Task: estimate the r²SCAN+rVV10 result for Cu₃Ba₂O₄Cl₂ (No. 139).
Answer: average volume per atom 18.9 Å^3/atom
Experiment gives Cu3Ba2O4Cl2 (I4/mmm) a volume of 19.10 Å³/atom (diffraction).

Q: What does PBE+D3 give for IrSn2 (Fm-3m)?
A: The average volume per atom is 21.5 Å^3/atom.
When IrSn2 (Fm-3m) is measured, the volume is 21.22 Å³/atom (diffraction).

Q: What does OFR2 give for β-GaS (P63/mmc)?
A: The average volume per atom is 22.0 Å^3/atom.
As measured, GaS (P63/mmc) has a volume of 21.57 Å³/atom (diffraction).

Q: What does r2SCAN meta-GGA give for monoclinic B₂S₃?
A: The average volume per atom is 21.3 Å^3/atom.
As measured, B2S3 (P21/c) has a volume of 20.04 Å³/atom (diffraction).

Task: estimate the r²SCAN0 result for MoPt2-type VPt2 (Immm).
Answer: average volume per atom 14.7 Å^3/atom
In experiments on it, the volume is 14.39 Å³/atom (diffraction).

Q: What does HSE06+D3 give for NaOsO3 (Pnma)?
A: The average volume per atom is 10.6 Å^3/atom.

Task: estimate the vdW-DF-cx result for ordered In₀.₅Al₀.₅P (No. 122).
Answer: average volume per atom 22.9 Å^3/atom

Q: What does revPBE give for SrNa₂GeS₄ (No. 161)?
A: The average volume per atom is 25.2 Å^3/atom.
Measurements on it find a volume of 23.15 Å³/atom (296 K, diffraction).

Task: estimate the BEEF-vdW result for VCuRb₂S₄ (No. 70).
Answer: average volume per atom 28.5 Å^3/atom
Experiment gives VCuRb2S4 (Fddd) a volume of 26.55 Å³/atom (293 K, diffraction).

Q: What does r²SCANh give for CoB (No. 62)?
A: The average volume per atom is 7.4 Å^3/atom.
Experiment gives it a volume of 7.86 Å³/atom (diffraction).

Task: estimate the r²SCANh result for fcc Ir (No. 225).
Answer: average volume per atom 14.1 Å^3/atom
In the lab, Ir (Fm-3m) shows a volume of 14.15 Å³/atom (diffraction).

Q: What does BLYP give for L12 Cu₃Pt?
A: The average volume per atom is 13.8 Å^3/atom.

Q: What does MACE-MPA-0 (a learned potential that was trained on PBE), at its own relaxed structure and not DFT's give for B2 RhY (No. 221)?
A: The average volume per atom is 20.4 Å^3/atom.
When it is measured, the volume is 19.77 Å³/atom (diffraction).

Q: What does revPBE give for ThOSe (P4/nmm)?
A: The average volume per atom is 19.6 Å^3/atom.
Experimentally, ThOSe (P4/nmm) has a volume of 18.88 Å³/atom (100 K, diffraction).

Q: What does HSE06 hybrid DFT give for Rh₂Lu Laves phase?
A: The average volume per atom is 16.9 Å^3/atom.
In the lab, it shows a volume of 16.58 Å³/atom (diffraction).

Task: estimate the r2SCAN meta-GGA result for In₂Te₃ (No. 44).
Answer: average volume per atom 37.4 Å^3/atom
In experiments on In2Te3 (F-43m), the volume is 35.18 Å³/atom (diffraction).